DFT results

formula  space group  method  bulk modulus [GPa]  measured
ThCu2P2  P-3m1  r²SCAN  117  -
tetragonal In₂S₃  -  r²SCAN  57  bulk modulus 63 GPa (powder, high-pressure X-ray diffraction)
Ca₃Pd₂Sn₂  Pbcm, no. 57  r²SCAN  57  -
Pt₃In₂  P6₃/mmc, no. 194  r2SCAN+rVV10  153  -